Within MACE-MPA-0+D3(BJ) (machine-learned potential), Sc$_2$HfSiO$_7$ (No. 8) is found to have a Hill-averaged shear modulus G$_H$ of 42.92 GPa, a Young's modulus E in the Hill approximation of 115.2 GPa, a Hill-averaged Poisson ratio of 0.341, an isotropic aggregate V$_P$ of 6.150 km s⁻¹, a polycrystalline shear wave velocity of 3.018 km s⁻¹ and a Debye temperature derived from elastic moduli of 428.2 K.
Within PBEsol, Sr$_2$ZrSnO$_6$ (No. 87) ((001) biaxial strain, ε = +1.5%) is found to have a strain energy per atom of 4.900 meV per atom and an average of the two in-plane principal stresses (tension taken as positive) of 4.065 GPa.
MnP-type CrP (No. 62) ((100) biaxial strain, ε = -1.5%) was studied in PBE, where its cell volume per atom equals 11.9 Å^3/atom. When unstrained CrP (Pnma) is measured, the volume is 12.47 Å³/atom (diffraction).
In$_4$Al$_2$NSb$_5$ (No. 156) was studied in PBEsol, where its enthalpy of formation equals 0.04 eV per atom.
Cs$_2$SnBr$_2$I$_4$ (No. 44) (+1.6% axial strain in the [001] direction) was studied in PBE, where its longest Cs–X distance (X = first-shell neighbor) equals 4.271 angstrom and its average Poisson strain equals -0.449 %.
VZrTi$_2$N$_4$ (No. 12) was studied in PBEsol, where its DOS within ~0.2 eV of E$_F$ equals 0.436 states/eV per atom, its near-E$_F$ spin polarization equals -2.27 % and its maximum site-projected spin moment equals 0.558 μB.
Within HSE06@PBE, YAl$_7$N$_8$ (No. 65) is found to have a calculated electronic band gap of 4.56 eV.
An isolated sheet of Sn$_2$Ge$_2$SeTe$_3$ was studied in LDA (remark: doubtful), where its electron affinity equals 3.88 eV.
Within PBEsol, BiAsSe$_4$ (No. 88) is found to have a mass density of 6.405 g/cm^3, an average nearest-neighbour interatomic distance of 2.520 angstrom, a unit-cell parameter a of 6.402 angstrom, a c-axis lattice parameter of 15.18 angstrom and a mean distance between the Se site and its first-shell neighbors of 2.439 angstrom.
NbSnTe4 (P3m1) (+0.75% biaxial strain in the (0001) plane) was studied in revPBE, where its calculated electronic band gap equals 0.00 eV.
Within PW91, ScV$_2$N$_2$Br (No. 187) (+3% axial strain in the [1$\bar{1}$00] direction) is found to have a cell volume per atom of 13.5 Å^3/atom.
LaFePtGe2 (I-4m2) (+3% biaxial strain in the (001) plane) was studied in MACE-MPA-0 (machine-learned potential), where its cell volume per atom equals 19.3 Å^3/atom.
Within PBEsol, Zr2N2S (P-3m1) is found to have a softest optical mode frequency at q = 0 (negative if unstable) of 161.6 cm^-1.
antiperovskite Rb$_3$AuO (No. 221) was studied in SevenNet-0 (machine-learned potential), where its bulk modulus K equals 20 GPa.
Within r2SCAN, AgCrGe$_2$O$_6$ (No. 15) is found to have a total magnetic moment per atom of 0.30 μB/atom.
Within PBE, Ir$_5$CoAl$_6$ (No. 65) is found to have a calculated electronic band gap of 0.00 eV.